DFT results

| Formula | Space group | System | Functional | Remark | Result | expt. |
|---|---|---|---|---|---|---|
| C30H36Br2N2O4 | P-1 | at a pressure of 1 GPa | r²SCAN+D3(BJ) | - | length of lattice vector b 8.229 Å; crystallographic density D_x 1.696 g/cm3; average nearest-neighbor distance 1.167 Å; shortest center-to-vertex distance in the Br coordination polyhedron 1.885 Å; longest Br–neighbour distance in the first coordination sphere 1.885 Å | C30H36Br2N2O4 (P-1): a = 4.681, b = 8.334, c = 18.206 Å (153 K, X-ray diffraction, on the paper's own axes) |
| HfWTi2Si4 | Pmm2 | at a pressure of 12 GPa | HSE06 hybrid DFT | - | average DOS within approximately ±0.2 eV of the Fermi level 0.322 states/eV per atom | - |
| CuAsN2 | I-42d | - | r2SCAN meta-GGA | - | elastic constant C44 94.35 GPa; Poisson's ratio ν_H in the Hill approximation 0.314; speed of sound (longitudinal, polycrystalline) 6.583 km s⁻¹; transverse acoustic velocity v_T in polycrystalline form 3.431 km s⁻¹; θ_D from elastic constants 511.6 K | - |
| Ag8Cu | C2/m | - | EAM (force field) | - | lowest zone-center optical phonon frequency (negative if imaginary) 48.69 cm^-1 | - |
| Sc3Fe2Mn6Ni | R-3m | - | PET-OMat-S (machine-learned potential) | - | formation energy per atom -0.14 eV atom⁻¹ | - |
| Ti2Ag5 | I4/mmm | - | DFT-LDA | - | average DOS within approximately ±0.2 eV of the Fermi level 0.438 states/eV per atom | - |
| Sr3SnS | Pm-3m | - | PET-MAD-S 1.6 (machine-learned potential) | - | bulk elastic modulus 36 GPa | - |
| TlVF8 | Amm2 | under uniaxial strain of -1% in the [001] direction | r2SCAN meta-GGA | - | elastic strain energy 0.161 meV/atom; uniaxial tensile stress (negative in compression) -0.242 GPa | - |
| C14H4Br10 | P-1 | - | rVV10 | - | V/N 17.1 Å^3/atom | volume = 17.65 Å³/atom (273 K, diffraction) |
| Po3Bi2 | R-3m | - | PET-MAD-S 1.6+D3(BJ) (machine-learned potential) | - | lowest zone-center optical phonon frequency (negative if imaginary) 32.90 cm^-1 | - |
| LiTiIrSn | F-43m | - | HSE06 hybrid DFT | without LO-TO splitting | highest Γ-point phonon frequency 414 cm^-1 | - |
| ScTiTa2O8 | P2 | on the lattice of LuScTa2O8 | PBEsol+DMFT | - | calculated bandgap 0.98 eV | - |
| Mg4SnSiO8 | P3m1 | - | optPBE-vdW | - | V/N 11.6 Å^3/atom | - |
| Mn15Co | Cmmm | - | SevenNet-0 (machine-learned potential) | doubtful | lowest zone-center optical phonon frequency (negative if imaginary) 36.42 cm^-1 | - |
| wolframite-type nickel(II) molybdate | - | at a pressure of 20 GPa | mTASK | - | maximum local spin moment 1.670 μB | NiMoO4 (C2/m) at ambient pressure: ordered moment = 1.45 μB (for Ni, 1.5 K, neutron powder diffraction) |
| Y2Pd2O5 | P4_2/m | - | r2SCAN meta-GGA | without LO-TO splitting | highest Γ-point phonon frequency 619 cm^-1 | - |
| C6H4BCl3N2Te | C2/m | - | DFT-LDA | doubtful | directionally averaged hole effective mass (harmonic mean) 1.647 m_0 | - |
| ZrV2SnSe8 | P-3m1 | magnetic moments reversed on every other (0001) plane | rev-vdW-DF2 | - | lattice constant a 3.640 Å; c lattice constant 23.81 Å; crystallographic density D_x 5.737 g/cm3; average nearest-neighbor distance 2.614 Å | - |
| GaAl2P3 | Cc | -2% uniaxial strain along [100] | DFT (PBEsol) | - | directionally averaged hole effective mass (harmonic mean) 0.314 m_0; elastic strain energy 3.308 meV/atom; uniaxial tensile stress (negative in compression) -2.537 GPa | - |
| Hg2ZnSSe2 | Cmc21 | - | PET-MAD-S 1.6 (machine-learned potential) | - | lowest zone-center optical phonon frequency (negative if imaginary) 23.78 cm^-1 | - |
| RbAgSiF6 | P312 | - | r2SCAN meta-GGA | - | electron effective mass m* 0.69 m_0 | - |
| PbZrO3 | P21/m | +2.4% uniaxial strain along [010] | PET-OMAD-S (machine-learned potential) | - | V/N 13.8 Å^3/atom | unstrained PbZrO3 (Pbam): volume = 14.27 Å³/atom (100 K, diffraction) |
| C3H12TlN | R3m | at a pressure of 3 GPa | evGW@r²SCAN | - | calculated direct gap E_g,dir 7.706 eV | - |
| C18H4I4N4S4 | P-1 | at a pressure of 6 GPa | MS1 | - | directionally averaged hole effective mass (harmonic mean) 1.123 m_0 | - |